Computed values

r2SCAN+rVV10 gives a (112̄0)-oriented Y₃LaO₆ surface (P3m1, No. 156) (film thickness 7.4 Å) an ionization energy of 4.42 eV.
HSE06@PBE predicts that a sheet of orthorhombic GeS (Pnma) (1 layer) has an ionization energy of 5.47 eV. As measured, GeS (orthorhombic layered, Pnma) has an ionisation energy of 5.74 eV (XPS).
DFT-PBE gives a two-dimensional structure of PtHf₄S₈Te₂ an ionization energy of 5.02 eV.
DFT (LDA) gives the (100) surface of Te5Se (C2) (17.6 Å film) an ionization energy of 5.13 eV.
DFT-r2SCAN gives the (11-20) surface of SnSi2Ge3 (P3m1) (8.0 Å film, hydrogen-capped) an ionization energy of 4.67 eV.
PBE+D3(BJ) gives the (0001) surface of β-Si3N4 (P63/m) (5.9 Å film) an ionization energy of 6.15 eV.
DFT (LDA) predicts that the (0 0 1) surface plane of AlTaO₄ (aluminum tantalate) (P2/c, No. 13) (film thickness 7.3 Å) has an ionization energy of 6.94 eV.
DFT-PBE predicts that a (0 1 0)-oriented NbTaO₅ surface (P2₁/m, No. 11) (film thickness 7.7 Å) has an ionization energy of 6.50 eV.
HSE06@PBE predicts that a (1 1 0)-oriented Rb₄HCl₃ surface (P4/mmm, No. 123) (film thickness 9.7 Å) has an ionization energy of 4.59 eV.
DFT-r2SCAN predicts that a (1 1 0)-oriented c-boron arsenide surface (film thickness 8.4 Å) has an ionization energy of 5.41 eV.
rSCAN predicts that a sheet of PbBrI (R3m) (2 layers) (remark: doubtful) has an ionization energy of 6.66 eV.
optB86b-vdW gives a two-dimensional structure of ordered WS₁.₅Se₀.₅ (P2₁/m, No. 11) (1-layer-thick film) (remark: doubtful) an ionization energy of 5.48 eV.